Calculated properties

Q: What does PBEsol give for Mg4Sn2SiGeN8 (space group P1)?
A: The volume per atom is 12.5 Å3/atom.

Q: What does PBEsol give for Nb substituting for W in a sheet of WSeTe (25% Nb) (remark: doubtful)?
A: The E_vac − EF is 4.83 eV.

Q: What does RPBE+D3(BJ) give for a sheet of Sb2Se3 (space group Pnma) (2 layers)?
A: The valence band maximum below the vacuum level is 5.04 eV.
In the lab, Sb2Se3 (orthorhombic, Pbnm setting, Pnma) shows an ionisation energy of 5.13 eV ((100) face, XPS valence band edge and secondary electron cut-off).

Task: estimate the r2SCAN+rVV10 result for a 2D form of GeBiSbTe4 (space group R3m, rhombohedral) (thickness 1 layer) (remark: doubtful).
Answer: electron affinity (EA) 4.73 eV

Task: estimate the MACE-MPA-0 (machine-learned potential) result for the (010) surface of W3MoSi8 (space group Cmmm) (11.8 Å film).
Answer: surface energy σ 2.24 J/m²

Q: What does PBEsol give for Ga_Sn in CuCrSnS4 (space group Imma, orthorhombic) (1/4 substitution) (remark: doubtful)?
A: The net μ_spin per cell is 0.000 μB and the largest atomic spin magnetic moment is 2.477 μB.

Task: estimate the PBE result for the (11-20) facet of BaAlSiH (space group P3m1, trigonal) (film 6.5 angstroms in thickness) (remark: doubtful: it includes the strain energy of another functional's geometry).
Answer: surface energy σ 0.81 J/m²

Q: What does RPBE give for zinc-blende AgI?
A: The G_Hill is 4.62 GPa, the polycrystalline Young's modulus (Hill) is 12.86 GPa, the c11 is 23.03 GPa, the c12 is 18.11 GPa and the c44 is 7.04 GPa.
As measured, AgI (β, P63mc) has a shear modulus of 4.4 GPa and a Young's modulus of 12 GPa.

Task: estimate the PBE result for Al2SbAs (space group P-4m2, tetragonal).
Answer: volume per atom 26.8 Å3/atom

Task: estimate the PBEsol result for Te4TiGeO12 (space group P-1, triclinic).
Answer: E_form -1.55 eV/atom

Q: What does LDA give for the (10-10) surface of Al5InSb6 (space group P31m) (13.1 Å film)?
A: The valence band maximum below the vacuum level is 5.10 eV.

Q: What does PBE give for N_O (site 2 of 4) in Y2TaNbO8 (space group C2, monoclinic) (dopant: N, 6.25%)?
A: The lattice parameter along the a axis is 7.057 Å, the lattice constant b is 11.10 Å, the unit-cell parameter c is 5.079 Å, the mean distance between the dopant and the closest atom is 1.975 Å and the change in average atomic volume is 0.595 %.

Q: What does rSCAN give for the (110) surface of LiF (space group Fm-3m) (10.1 Å film)?
A: The surface energy σ is 0.93 J/m².
When LiF (Fm-3m) is measured, the surface energy is 0.34 J/m² (experimental).

Task: estimate the PBEsol result for v_Si[0] in EuGe2-type CaSi2 (periodic cell with 27 atoms).
Answer: mean density of states in a window of roughly ±0.4 eV centred on EF 0.318 states/eV per atom

Task: estimate the HSE06@PBE result for a (110) film of InP (about 8 Å thick).
Answer: calculated Eg^dir 1.932 eV

Q: What does PBE give for the (010) surface of Cd5SeTe4 (space group R3m) (4.6 Å film)?
A: The surface energy σ is 0.16 J/m².

Task: estimate the PET-OMat-S (machine-learned potential) result for the (110) facet of PtNiZn2 (space group Pmmm, orthorhombic) (film 4.3 angstroms in thickness).
Answer: surface energy σ 1.24 J/m²

Task: estimate the PET-OMat-S (machine-learned potential) result for v_Sn[0] in Cs2SnBrI5 (space group I4mm, tetragonal) (vs. pure elements, 36 atoms/cell).
Answer: formation energy 3.01 eV

Q: What does PBE+D3(BJ) give for a sheet of TiSnS2Se2 (space group Cm) (2 layers) (remark: doubtful)?
A: The E_vac − EF is 5.87 eV.

Q: What does PBE give for the (100) facet of PdNiGe2 (space group Pmn21, orthorhombic) (film 7.1 angstroms in thickness)?
A: The E_vac − EF is 4.48 eV.

Q: What does PBE give for KNaAg2Se2 (space group Cm)?
A: The E_form is -0.63 eV/atom.

Task: estimate the PBE result for TaMo2SbN2 (space group P4mm, tetragonal).
Answer: calculated band gap Eg 0.00 eV

Q: What does MACE-MPA-0 (machine-learned potential) give for the (10-10) facet of Hf2InC MAX phase (film 11.5 angstroms in thickness)?
A: The surface energy σ is 2.10 J/m².

Q: What does PBEsol give for GaAl3N4 (space group P3m1, trigonal)?
A: The volume per atom is 10.7 Å3/atom.